## tetragonal LiRh2Si2 (space group P4/mbm), neutral missing Rh atom, 30-atom cell, from the pure elements
PBEsol results
remark: doubtful: it includes the strain energy of another functional's geometry
E_f: 2.51 eV

## rhombohedral Sc3In2N5 (space group R-3m), neutral missing N atom (next to 6 In), 30-atom cell, from the pure elements
PET-OMat-S (machine-learned potential) results
E_f: 1.25 eV

## rhombohedral Ru5GeSi4 (space group R-3m), Al on the Si site (8-fold site), 8.33% Al
PBEsol results
lattice parameter a: 4.142 Å
unit cell dimension c: 25.43 Å
⟨d_NN⟩ (dopant site, 8-fold coordination): 2.562 Å
per-atom volume change ΔV/V_0: 0.138 %

## Co, (0001) film, about 10 Å thick, with Pd for the outermost Co
PBEsol results
workfunction: 5.14 eV

## CuAl2-type chromium diantimonide (space group I4/mcm)
PBE results
density of states within about 0.2 eV of the Fermi energy: 0.549 states/eV per atom
spin polarisation of the electronic states near the Fermi level: 34.78 %
largest single-site spin moment (m_max): 2.234 Bohr magnetons
experimental value: CrSb2 (phase not stated): ordered moment 1.94 μB (for Cr, 4 K, neutron diffraction)

## rhombohedral cadmium(II) chloride (space group R-3m), nanosheet, 5 layers
HSE06@PBE results
theoretical band gap: 4.91 eV
experimental value: bulk CdCl2 (R-3m): band gap 6.4 eV (single crystal, near-normal-incidence reflectance)

## orthorhombic BaScGeSi (space group Amm2)
PBE results
average volume per atom: 27.1 A^3/atom

## fluorite-type strontium dichloride, Lu on the Sr site, 1 in 16
PBEsol results
remark: doubtful: the moment doesn't fit the electron count, so bands are partly filled on this k-mesh
net spin magnetic moment per cell: 0.752 Bohr magnetons
largest single-site spin moment (m_max): 0.288 Bohr magnetons